Calculated properties

| Formula | Space group | System | lab value | Functional | Remark | Result |
|---|---|---|---|---|---|---|
| Pb<sub>2</sub>S<sub>3</sub>Se<sub>3</sub>Sn<sub>4</sub> | P2/m, No. 10 | - | - | MACE-MPA-0 (machine-learned potential) | - | enthalpy of formation -0.46 eV atom⁻¹ |
| MgO | - | sheet | - | revPBE | - | calculated minimum direct band gap 3.672 eV |
| ordered W<sub>0.25</sub>Mo<sub>0.75</sub>N | P-6m2, No. 187 | - | - | MACE-MPA-0 (machine-learned potential) | - | B<sub>0</sub> 439 GPa |
| antimony telluride | R-3m, No. 166 | ε<sub>biax</sub> = -1% in the (0001) plane | unstrained Sb2Te3 (R-3m): volume 31.97 Å³/atom (302 K, diffraction) | CHGNet 0.3.0+D3(BJ) (machine-learned potential) | - | cell volume per atom 31.5 Å³/atom |
| Li2GaAlO4 | C2/m | +2% biaxial strain in the (001) plane | - | HSE06@PBE | - | calculated minimum direct band gap 6.264 eV |
| IrPt | R-3m, No. 166 | - | - | DFT-r2SCAN | - | density 21.74 g/cm³; mean nearest-neighbor separation 2.744 angstrom; a-axis lattice constant 2.767 angstrom; average Ir-site bond length (12 nearest neighbors) 2.755 angstrom |
| layered hexagonal aluminum nitride | - | - | AlN (F-43m): highest zone-centre phonon 646 cm⁻¹ (film, infrared spectroscopic ellipsometry) | DFT-PBE | without LO-TO splitting | ω<sub>max</sub>(Γ) 682 cm-1 |
| aluminum | Fm-3m, No. 225 | - | volume 16.60 Å³/atom (diffraction) | PBE+rVV10L | - | cell volume per atom 16.4 Å³/atom |
| ClIn<sub>2</sub>Sb | Pmn2<sub>1</sub>, No. 31 | +2% uniaxial deformation along [010] | - | HSE06@PBE | - | calculated minimum direct band gap 0.812 eV |
| YAl7N8 | Cmmm | - | - | SevenNet-0 (machine-learned potential) | - | enthalpy of formation -1.17 eV atom⁻¹ |
| zirconium diphosphide | Pnma, No. 62 | -1.5% uniaxial deformation along [010] | - | DFT-PBEsol | doubtful: the average over energy may be far from the value at the Fermi level itself, and can even change the other way | density of states within about 0.4 eV of the Fermi energy 0.184 states/eV per atom |
| HgNaSb | P6<sub>3</sub>/mmc, No. 194 | - | - | DFT-PBE | - | lowest ω<sub>opt</sub>(Γ) (< 0 if imaginary) -52.60 cm-1 |
| F<sub>4</sub>OSrV | Fdd2, No. 43 | - | - | DFT-r2SCAN | - | largest local spin magnetic moment μ<sub>spin</sub> 1.060 Bohr magnetons |
| Be<sub>2</sub>MgP<sub>2</sub> | P-3m1, No. 164 | -0.8% uniaxial deformation along [11-20] | - | DFT (LDA) | - | energy difference ΔE with respect to the unstrained lattice 0.545 meV/atom; σ (uniaxial, tension positive) -1.568 GPa |
| CMoNNb | P3m1, No. 156 | - | - | MACE-MPA-0 (machine-learned potential) | - | cell volume per atom 10.7 Å³/atom |
| germanium selenide | - | sheet, +3% in-plane biaxial strain | - | DFT-PBEsol | - | CBM depth below vacuum 3.65 eV |
| N<sub>3</sub>Ti<sub>2</sub>Zr | I4/mmm, No. 139 | - | - | SevenNet-0 (machine-learned potential) | - | enthalpy of formation -1.72 eV atom⁻¹ |
| AlB<sub>2</sub>Ga<sub>3</sub>P<sub>6</sub> | Cm, No. 8 | - | - | DFT-PBE | - | a-axis lattice constant 6.342 angstrom; unit-cell edge length b 11.00 angstrom; c-axis lattice parameter 6.374 angstrom; density 3.510 g/cm³; mean nearest-neighbor separation 2.143 angstrom; lattice parameter β (conventional cell) 109.3 degrees |
| AsB<sub>4</sub>PSb<sub>2</sub> | P-42m, No. 111 | - | - | DFT-PBE | without LO-TO splitting | ω<sub>max</sub>(Γ) 699 cm-1 |
| tin dioxide | P3<sub>2</sub>21, No. 154 | - | SnO2 (cassiterite, P42/mnm): density 7 g/cm³ (synthetic) | DFT-PBE | - | a-axis lattice constant 5.482 angstrom; c-axis lattice parameter 6.383 angstrom; density 4.519 g/cm³; mean nearest-neighbor separation 1.968 angstrom; smallest first-neighbour distance of oxygen 1.968 angstrom; first-shell O bond distance (max.) 1.976 angstrom |
| Mo4GaSe8 | F-43m | -1.6% biaxial strain in the (001) plane | - | DFT-PBEsol | doubtful | density of states within about 0.4 eV of the Fermi energy 0.377 states/eV per atom |
| sodium disilicate | Ccc2, No. 37 | - | - | GLLB-SC | - | effective mass of electrons 0.57 m₀ |
| sodium lanthanum sulfide | I4<sub>1</sub>/amd, No. 141 | initial structure: Fdd2 | - | DFT-PBEsol | - | energy relative to the I41/amd phase 0.07 meV/atom |
| ordered In<sub>0.5</sub>Ga<sub>0.5</sub>Sb | P3m1, No. 156 | - | - | PET-OMAD-S (machine-learned potential) | - | cell volume per atom 31.5 Å³/atom |